Computed values

Formula; Space group; Case; Functional; Remark; Result; experimental value
InGa2P2Sb; Imm2; -0.75% uniaxial strain along [010]; HSE06; -; "longest distance from Ga to its first shell of neighbours 2.594 Å; mean transverse strain 0.180 %"; -
tetragonal Ga2NiCuCa; I-4m2; -; AM05; -; density of states within about 0.2 eV of the Fermi level 0.529 states/eV per atom; -
BaLaS2F; P4/nmm; -0.5% biaxial strain in the (100) plane; HSE06; without LO-TO splitting; highest zone-center phonon 378 cm⁻¹; -
orthorhombic Al7Ir; Cmmm; -; PBEsol; without LO-TO splitting; highest zone-center phonon 378 cm⁻¹; -
delafossite CoPdO2; -; applied [11-20]–[0001] shear of +2.4%; HSE06; -; calculated band gap 0.00 eV; unstrained CoPdO2 (R-3m): band gap 0 eV (a metal, no gap)
trigonal BaSWO6; P3; -; MS0; -; volume 15.9 Å³ per atom; -
Cd5STe4; R3m; +0.8% uniaxial strain along [1-100]; HSE06; -; lowest optical phonon at the zone centre (negative if imaginary) 22.48 cm⁻¹; -
V3Ni2; I4/mmm; +1% uniaxial strain along [001]; r2SCAN; -; lowest optical phonon at the zone centre (negative if imaginary) 114.5 cm⁻¹; -